Computed values

r2SCAN gives YHg (Pm-3m) a lattice parameter a of 3.705 Å. Experimentally, it has a = 3.68 Å (diffraction).
r²SCAN+rVV10 predicts that ZrO2:Ce (Pca2₁, Ce on 6.25% of cation sites) ((111) film, 0% epitaxial strain, one Zr30Ce2O64 SQS supercell) (remark: not checked against measurements) has a lattice parameter a of 5.285 Å, a lattice parameter b of 5.092 Å and a c-axis lattice constant of 5.114 Å.
RPBE predicts that Ti2Cd (I4/mmm) has a lattice parameter a of 2.895 Å and a c lattice constant of 13.682 Å. In the lab, it shows a = 2.865 Å (C11b).
PBEsol gives Be-doped wurtzite Al0.75Sc0.25N with 18.8% cation substitution and compensating N vacancies on 6.25% of N sites (cell and ions relaxed to zero stress, single Al27Sc12Be9N45 SQS cell) (remark: not checked against measurements) a lattice parameter a of 3.251 Å and a c-axis lattice constant of 4.775 Å.
LDA gives wurtzite AlN with 12.5% Zn and 12.5% Hf on the cation sublattice (cell and ions relaxed to zero stress, single Al36Zn6Hf6N48 SQS cell) (remark: not checked against measurements) a lattice parameter a of 3.173 Å and a c-axis lattice constant of 4.974 Å.
r2SCAN gives polar orthorhombic (Pca21) ZrO2 with N on 1.56% of the anion sites and F on 1.56% of the anion sites (stress-free, Zr32O62NF cell) (remark: not checked against measurements) a lattice parameter a of 5.287 Å, a lattice parameter b of 5.076 Å and a c-axis lattice constant of 5.105 Å.
r²SCAN+rVV10 predicts that GaN in the NaCl (B1) structure containing 41.7% indium on the metal sites (cell and ions relaxed to zero stress, single Ga28In20N48 SQS cell) (remark: not checked against measurements) has a lattice parameter a of 4.464 Å.
PBEsol gives orthorhombic Pca2₁ Hf0.5Zr0.5O2 ((111) film, +2% epitaxial strain, one Hf16Zr16O64 SQS supercell) (remark: not checked against measurements) a lattice parameter a of 5.290 Å, a lattice parameter b of 5.076 Å and a c-axis lattice constant of 5.088 Å.
LDA gives Hf0.5Zr0.5O2:Al (Pca2₁, 6.25% cation-site substitution, 1.56% of O sites vacant for charge balance) ((111) film, -1% epitaxial strain, one Hf15Zr15Al2O63 SQS supercell) (remark: not checked against measurements) a lattice parameter a of 5.157 Å, a lattice parameter b of 4.971 Å and a c-axis lattice constant of 4.980 Å.
r2SCAN gives AlN in the NaCl (B1) structure containing 25% gadolinium on the metal sites (cell and ions relaxed to zero stress, single Al36Gd12N48 SQS cell) (remark: not checked against measurements) a lattice parameter a of 4.397 Å.
PBEsol gives Al0.67Sc0.33N (wurtzite), Y content 16.7% of cation sites ((0001) film, -3% epitaxial strain, one Al24Sc16Y8N48 SQS supercell) (remark: not checked against measurements) a lattice parameter a of 3.310 Å and a c-axis lattice constant of 5.194 Å.
PBEsol gives ZrO2:Mg (Pca2₁, 3.12% cation-site substitution, 1.56% of O sites vacant for charge balance) ((001) film, -3% epitaxial strain, one Zr31MgO63 SQS supercell) (remark: not checked against measurements) a lattice parameter a of 5.090 Å, a lattice parameter b of 4.897 Å and a c-axis lattice constant of 5.190 Å.
r2SCAN predicts that ZrO2:Er (Pca2₁, 12.5% cation-site substitution, 3.12% of O sites vacant for charge balance) (cell and ions relaxed to zero stress, single Zr28Er4O62 SQS cell) (remark: not checked against measurements; a more distorted form of the stress-free polar phase is lower) has a lattice parameter a of 5.296 Å, a lattice parameter b of 5.109 Å and a c-axis lattice constant of 5.161 Å.
PBEsol predicts that wurtzite AlN with Mg on 25% of the cation sites and Ta on 12.5% of the cation sites ((0001) film at +2% biaxial strain, one quasi-random Al30Mg12Ta6N48 cell) (remark: not checked against measurements) has a lattice parameter a of 3.291 Å and a c-axis lattice constant of 4.930 Å.
r2SCAN predicts that HfIrSn (P-62m) has a lattice parameter a of 7.298 Å and a c lattice constant of 3.702 Å.
PBEsol predicts that wurtzite ZnO with Na on 4.17% of the cation sites and In on 4.17% of the cation sites (stress-free, one quasi-random Zn44Na2In2O48 cell) (remark: not checked against measurements) has a lattice parameter a of 3.258 Å and a c-axis lattice constant of 5.235 Å.
LDA predicts that PbSnO3 (perovskite) (R3c phase, no external stress, a ≤ b ≤ c in pseudocubic notation) (remark: this method missed its lab check) has a lattice parameter a of 4.046 Å, a b of 4.046 Å, a c lattice parameter of 4.046 Å and a volume per formula unit of 66.23 Å3.
RPBE predicts that LiRhGa2 (Fm-3m) has a lattice parameter a of 6.136 Å. When it is measured, a = 6.007 Å (diffraction).
LDA predicts that wurtzite Al0.67Sc0.33N co-doped with Zn on 4.17% of cation sites and O on 4.17% of anion sites (cell and ions relaxed to zero stress, single Al30Sc16Zn2N46O2 SQS cell) (remark: not checked against measurements) has a lattice parameter a of 3.260 Å and a c-axis lattice constant of 4.873 Å.
LDA predicts that GaN:La (33.3 cat%), layered hexagonal structure with the layers fixed flat (in-plane lattice fixed to that of wurtzite (0001) at +1% biaxial strain, one Ga32La16N48 special quasirandom structure) (remark: not checked against measurements) has a lattice parameter a of 3.428 Å and a c-axis lattice constant of 5.754 Å.
PBEsol predicts that TiO2 anatase ((101)-oriented film under -2% biaxial strain, space group C2/m, axes of the ideal anatase cell) (remark: not checked against measurements) has a lattice parameter a of 3.815 Å, a b of 3.694 Å, a c lattice parameter of 9.463 Å, a volume per formula unit of 33.31 Å3 and a largest departure of a unit-cell angle from 90° of 2.2 degrees.
RPBE gives ScNi (Pm-3m) a lattice parameter a of 3.2033 Å. In experiments on it, a = 3.171 Å (CsCl type).
r2SCAN predicts that YPtAl (Pnma) (axes b < a < c) has a lattice parameter a of 6.920 Å, a b of 4.418 Å and a c lattice constant of 7.698 Å.
r²SCAN+rVV10 predicts that AlN (wurtzite), In content 33.3% of cation sites ((0001) film, +3% epitaxial strain, one Al32In16N48 SQS supercell) (remark: not checked against measurements) has a lattice parameter a of 3.339 Å and a c-axis lattice constant of 5.121 Å.